Calculated properties

triclinic C₉H₈BrNO₂ (space group P1̄); rVV10; calculated minimum direct energy gap: 1.720 eV
triclinic BiPb₂SbTe₅ (space group P1), at the lattice parameters of Sn₂BiSbTe₅; HSEsol; calculated minimum direct energy gap: 0.632 eV
triclinic ScPS₄ (space group P1̄); MN15; calculated minimum direct energy gap: 4.649 eV
trigonal CaAt₂ (space group P3̄m1); HSE06+D3; calculated minimum direct energy gap: 3.911 eV; Voigt–Reuss–Hill shear modulus: 5.28 GPa; Hill-averaged Young's modulus: 13.36 GPa; elastic stiffness coefficient c11: 26.47 GPa; elastic stiffness coefficient c12: 6.90 GPa; elastic stiffness coefficient c13: 4.05 GPa
K5CuP2 (space group R-3m); r²SCAN; calculated minimum direct energy gap: 1.540 eV
stannite Cu2ZnGeSe4 (space group I-42m), +3% uniaxial strain along [110], other dimensions held; HSE; calculated minimum direct energy gap: 0.729 eV; energy difference ΔE with respect to the unstrained lattice: 6.694 meV/atom; tension-positive uniaxial stress: 3.228 GPa [experiment: unstrained Cu2ZnGeSe4 (I-4): band gap 1.38 eV (powder, diffuse reflectance)]
monoclinic GaBr₂I (space group C2/m); LDA; calculated minimum direct energy gap: 1.849 eV
monoclinic Ga₂S₃ (space group Cc), +3.6% equibiaxial strain in (001); HSEsol; calculated minimum direct energy gap: 2.819 eV [experiment: unstrained Ga2S3 (Cc): band gap 3.4 eV]
monoclinic PtTiS₄ (space group P2/m); r²SCAN+D3(BJ); calculated minimum direct energy gap: 0.792 eV
orthorhombic V₂Se₅ (space group Pmmn); B3PW91; calculated minimum direct energy gap: 1.485 eV; optical transition energy (median): 3.400 eV
monoclinic AsS (space group C2/c), at a pressure of 4.5 GPa; evGW0@r²SCAN; calculated minimum direct energy gap: 1.753 eV
KrF3 (space group P21/c), at 1.5 GPa; r²SCAN+D3(BJ); calculated minimum direct energy gap: 3.095 eV
bcc Ar (space group Im-3m); LDA (VWN); calculated minimum direct energy gap: 8.109 eV [experiment: Ar (solid, Fm-3m): band gap 14.16 eV]
monoclinic Hg₂Cs₂Br₂I₃Cl (space group Pm), +1.6% strain along the [001] axis, no transverse cell relaxation; GW (G₀W₀@HSE06) (remark: doubtful: the cell may not be fully relaxed); calculated minimum direct energy gap: 4.358 eV
C10H14O4Pt (space group P-1), +1% biaxial strain in the (001) plane; optB88-vdW; calculated minimum direct energy gap: 2.460 eV
orthorhombic PtSeO₄ (space group Cmcm); HSE; calculated minimum direct energy gap: 1.597 eV